Computed values

formula  space group  case  theory  remark  result  measured
Na2PdBr3Cl  Amm2  -  GGA-PBEsol  doubtful  lattice constant c 10.30 Å  -
lead-tin yellow type I (Pb2SnO4)  P4_2/mbc  +2.4% biaxial strain in the (100) plane  GGA-PBE  -  lattice constant c 6.636 Å; density 7.608 g/cm³; mean distance to the nearest neighbour 2.148 Å; shortest distance from Sn to its first shell of neighbours 2.075 Å; longest distance from Sn to its first shell of neighbours 2.157 Å; strain normal to the (100) plane -3.659 %  unstrained Pb2SnO4 (tetragonal description, ambient phase, P42/mbc): a = 8.728, c = 6.297 Å (single crystal, single-crystal X-ray diffraction)
La4Zr3O12  R-3  -0.8% biaxial strain in the (10-10) plane  GGA-PBE  -  lattice constant c 26.73 Å; density 6.417 g/cm³; mean distance to the nearest neighbour 2.152 Å; shortest distance from O to its first shell of neighbours 2.058 Å; longest distance from O to its first shell of neighbours 2.437 Å; strain normal to the (10-10) plane 0.605 %  -
CoNiSi4  R-3m  +0.5% biaxial strain in the (10-10) plane  GGA-PBEsol  -  lattice constant c 18.58 Å; density 5.003 g/cm³; mean distance to the nearest neighbour 2.294 Å; shortest distance from Co to its first shell of neighbours 2.283 Å; longest distance from Co to its first shell of neighbours 2.303 Å; strain normal to the (10-10) plane -0.416 %  -
SnSiO4  Imm2  -  GGA-PBEsol  doubtful  lattice constant c 9.722 Å  -
InAlO3  R32  +2% biaxial strain in the (10-10) plane  GGA-PBEsol  -  lattice constant c 13.87 Å; density 5.837 g/cm³; mean distance to the nearest neighbour 1.974 Å; shortest distance from In to its first shell of neighbours 2.075 Å; longest distance from In to its first shell of neighbours 2.329 Å; strain normal to the (10-10) plane -1.575 %  -
Li2ZnSnS4  I-42m  +1.5% uniaxial strain along [100]  GGA-PBE  -  lattice constant c 11.53 Å; density 3.118 g/cm³; mean distance to the nearest neighbour 2.397 Å; shortest distance from Sn to its first shell of neighbours 2.438 Å; longest distance from Sn to its first shell of neighbours 2.438 Å; mean transverse strain -0.596 %  unstrained Li2ZnSnS4 (phase not stated): density = 3.173 g/cm³ (calculated from X-ray cell)
LaSiGeTaO8  I-4m2  -0.75% biaxial strain in the (100) plane  GGA-PBEsol  -  lattice constant c 6.086 Å; density 6.214 g/cm³; mean distance to the nearest neighbour 1.794 Å; shortest distance from O to its first shell of neighbours 1.667 Å; longest distance from O to its first shell of neighbours 1.761 Å; strain normal to the (100) plane 0.446 %  -